First-principles data

FeC2N2Te2 (C2/m) was studied in rev-vdW-DF2, where its formation enthalpy equals 0.30 eV atom⁻¹.
Co22MgC6 (Fm-3m) was studied in PBE, where its formation enthalpy equals 0.13 eV atom⁻¹.
Cu2OF2 (C2/m) was studied in LDA (remark: doubtful: it includes the strain energy of another functional's geometry), where its formation enthalpy equals -1.23 eV atom⁻¹.
RuGe (F-43m) was studied in PBE, where its formation enthalpy equals 0.54 eV atom⁻¹.
Ga6P5As (P3m1) was studied in PW91 (remark: doubtful: it includes the strain energy of another functional's geometry), where its formation enthalpy equals -0.39 eV atom⁻¹.
Within rev-vdW-DF2, Sb2Ga3N3As2 (R3m) is found to have a formation enthalpy of -0.15 eV atom⁻¹.
B2 CuTi (P4/mmm symmetry prior to optimization) was studied in MACE-MPA-0 (machine-learned potential), where its formation enthalpy equals -0.05 eV atom⁻¹. Experimentally, CuTi (P4/nmm) has a formation enthalpy of -22.2 kJ/mol, or -0.115 eV/atom (powder, calorimetry).
Within PW91, YAlN2 (C2/m) (remark: doubtful: it includes the strain energy of another functional's geometry) is found to have a formation enthalpy of -1.37 eV atom⁻¹.
ordered Sn0.5Ge0.5 (P63mc) was studied in PBE (remark: doubtful: it includes the strain energy of another functional's geometry), where its formation enthalpy equals 0.06 eV atom⁻¹.
Within PBE+D3(BJ), SbTaCl8 (P2) is found to have a formation enthalpy of -1.24 eV atom⁻¹.
SnSi9 (I-4m2) was studied in vdW-DF-cx (remark: doubtful: it includes the strain energy of another functional's geometry), where its formation enthalpy equals 0.06 eV atom⁻¹.
BiSbS3 (C2/m) was studied in PBE+D3(BJ), where its formation enthalpy equals -0.42 eV atom⁻¹.
SnZnO3 (R32) was studied in PBE, where its formation enthalpy equals -1.49 eV atom⁻¹.
Within LDA, Ga2NP (P-3m1) (remark: doubtful: it includes the strain energy of another functional's geometry) is found to have a formation enthalpy of 0.13 eV atom⁻¹.
Within r2SCAN, NbP (P63/mmc) (NiAs-type input structure) (remark: doubtful: it includes the strain energy of another functional's geometry) is found to have a formation enthalpy of -1.02 eV atom⁻¹.
CdMgAsCl (P-6m2) was studied in SevenNet-0 (machine-learned potential) (remark: doubtful: it includes the strain energy of another functional's geometry), where its formation enthalpy equals -0.69 eV atom⁻¹.
Within r2SCAN+rVV10+SOC, ordered In0.25Ga0.75Se (P3m1) is found to have a formation enthalpy of -0.65 eV atom⁻¹.
Within PBE, Ga2Cr3W3 (Pmm2) is found to have a formation enthalpy of 0.08 eV atom⁻¹.
Ga2AlP3 (Cm) (Cm order with 44% unlike pairs) was studied in LDA, where its formation enthalpy equals -0.47 eV atom⁻¹.
WBa3S6 (Fm-3m) was studied in LDA (remark: doubtful: it includes the strain energy of another functional's geometry), where its formation enthalpy equals -1.33 eV atom⁻¹.
Zn5HgS3Se3 (P3m1) was studied in PBE, where its formation enthalpy equals -0.64 eV atom⁻¹.
Within PBE+D3(BJ), Bi4O3Te3 (C2) is found to have a formation enthalpy of -0.52 eV atom⁻¹.
Within revPBE, CoFe (Pm-3m) is found to have a formation enthalpy of -0.09 eV atom⁻¹.
NbTiN2 (P4/mmm) was studied in PBE, where its formation enthalpy equals -1.37 eV atom⁻¹.
Within PBE, WZrGe2Si2 (C2) is found to have a formation enthalpy of -0.21 eV atom⁻¹.
Within optB86b-vdW, GeBi2Se2Te2 (I-4m2) is found to have a formation enthalpy of -0.12 eV atom⁻¹.
AlIn2As3 (C2221) was studied in PBEsol, where its formation enthalpy equals -0.28 eV atom⁻¹.
rock-salt LiCl was studied in vdW-DF, where its formation enthalpy equals -2.09 eV atom⁻¹. In experiments on it, the formation enthalpy is -408.5 kJ/mol (compiled standard enthalpy).
Within PBEsol, VTi2ZrSi8 (Pmm2) is found to have a formation enthalpy of -0.61 eV atom⁻¹.
Within PBEsol, Cd2Na5As3 (I4/mmm) is found to have a formation enthalpy of -0.31 eV atom⁻¹.
PNbSe4 (Cmmm) was studied in PET-MAD-S 1.6 (machine-learned potential), where its formation enthalpy equals -0.23 eV atom⁻¹.
Ag2Cd3 (P4/mmm) was studied in PET-OMat-S (machine-learned potential), where its formation enthalpy equals -0.04 eV atom⁻¹.